Compound	Space group	Case	Method	V/N [Å3/atom]	experiment
rock-salt InN	Fm-3m	-	LAK	13	InN (P63mc): volume = 15.39 Å³/atom (diffraction)
hexagonal Lu	P63/mmc	at 6 gigapascals	vdW-DF2	27	Lu (P63/mmc) at ambient pressure: volume = 29.69 Å³/atom (diffraction)
monoclinic Rb3VTi7O17	Cm	-	PBE+U	14	-
rhombohedral ScGaN2	R-3m	-	WC	10	-